compound & symmetry & case & observed & theory & remark & volume per atom [Å³/atom] \\
\hline
silver chromium disulfide (AgCrS$_{2}$) & R3m & +0.75% [1-100] uniaxial strain & unstrained AgCrS2 (R3m): volume = 17.93 Å³/atom (4 K, diffraction) & SevenNet-0 (machine-learned potential) & - & 18.6 \\
ordered Mg$_{0.5}$Cd$_{0.5}$S & R3m & - & - & DFT-PBE & - & 24.4 \\
MgB$_{2}$H$_{8}$ & P4$_{2}$nm & (100) plane strained biaxially by +0.5% & - & MACE-MPA-0 (machine-learned potential) & - & 9.0 \\
RuNiAg$_{2}$ & P4/mmm & - & - & DFT-PBE & - & 15.1 \\
cubic cadmium selenide & F-43m & - & CdSe (P63mc): volume = 28.05 Å³/atom (diffraction) & DFT (r2SCAN) & - & 28.9 \\
LiIrGa2 & Fm-3m & -1.5% biaxial strain in the (001) plane & unstrained LiIrGa2 (Fm-3m): volume = 13.53 Å³/atom (diffraction) & DFT-PBEsol & - & 13.7 \\
3R-MoSSe & R3m & +2% biaxial strain in the (0001) plane & - & SevenNet-0+D3(BJ) (machine-learned potential) & - & 18.8 \\
Ti2Ta2NbVC6 & Amm2 & -4.5% uniaxial strain along [001] & - & CHGNet 0.3.0 (machine-learned potential) & - & 10.5 \\
ordered HgS$_{0.6}$Se$_{0.4}$ & I-4m2 & - & - & DFT (LDA) & - & 26.1 \\
CsH2PO4 & P21/m & -4.5% uniaxial strain along [001] & unstrained CsH2PO4 (P21/m): volume = 14.67 Å³/atom (diffraction) & AM05 & - & 14.4 \\
Mg4PdO6 & R-3c & - & - & DFT-PBE & - & 11.2 \\
Heusler TiRu$_{2}$Al & Fm-3m & - & - & DFT-PBE & - & 14.1 \\
ordered In$_{0.5}$Ga$_{0.5}$Se & R3m & - & - & SevenNet-0+D3(BJ) (machine-learned potential) & - & 27.2 \\
aluminum (Al) & Fm-3m & P = 4.5 GPa & Al (Fm-3m) at ambient pressure: volume = 16.60 Å³/atom (diffraction) & EAM (force field) & - & 15.7 \\
ordered InGa$_{0.5}$Al$_{0.5}$Se$_{3}$ & R3 & - & - & CHGNet 0.3.0 (machine-learned potential) & - & 24.1 \\
ordered In$_{0.5}$Al$_{0.5}$As$_{0.875}$Sb$_{0.125}$ & Pm & (001) plane strained biaxially by +1% & - & DFT-PBE & - & 27.4 \\
ordered Cd$_{0.75}$Hg$_{0.25}$S$_{0.5}$Se$_{0.5}$ & Pmm2 & (100) plane strained biaxially by -0.75% & - & DFT-PBEsol & - & 26.3 \\
Ag$_{3}$In & P-3m1 & (0001) plane strained biaxially by -2.4% & unstrained Ag3In (Pm-3m): volume = 17.79 Å³/atom (diffraction) & DFT (r2SCAN) & - & 18.4 \\
GaAlAs2 & P3m1 & -1% biaxial strain in the (0001) plane & - & SevenNet-0+D3(BJ) (machine-learned potential) & - & 22.6 \\
Na$_{6}$AsPSe$_{8}$ & P-4 & (001) plane strained biaxially by +1.5% & - & MACE-MPA-0 (machine-learned potential) & doubtful & 26.3 \\
YSn$_{3}$ & Fm-3m & P = 1 GPa & - & DFT (LDA) & - & 25.9 \\
InGaAlAs3 & Pmn21 & - & - & PET-OMAD-S (machine-learned potential) & - & 24.5 \\
Al3B3N5As & Cm & - & - & MACE-MPA-0 (machine-learned potential) & - & 11.1 \\
Sc$_{2}$TiFeO$_{6}$ & Amm2 & - & - & MACE-MPA-0 (machine-learned potential) & - & 17.1 \\
BaSrTi2O6 & Imm2 & - & - & DFT-PBEsol & - & 12.3 \\
CoCu2Sn & Pmmn & - & - & PET-OMat-S (machine-learned potential) & - & 13.7 \\
PtFe & R-3m & - & PtFe (P4/mmm): volume = 13.70 Å³/atom (diffraction) & DFT-PBE & - & 14.1 \\
Ta5W2C7 & R-3m & at 5 GPa & - & PET-OMAD-S (machine-learned potential) & - & 10.6 \\
RuNiGe$_{2}$ & P4/mmm & (001) plane strained biaxially by +3% & - & WC & - & 13.6 \\
AuSn & Pm-3m & - & AuSn (P63/mmc): volume = 22.35 Å³/atom (diffraction) & MACE-MPA-0 (machine-learned potential) & - & 22.6 \\
ordered Hf$_{0.25}$Zr$_{0.25}$Ti$_{0.5}$Si & Pm & - & - & DFT (LDA) & - & 15.4 \\
Al$_{3}$Te$_{2}$S & I4/mmm & P = 3 GPa & - & DFT (r2SCAN) & - & 21.6 \\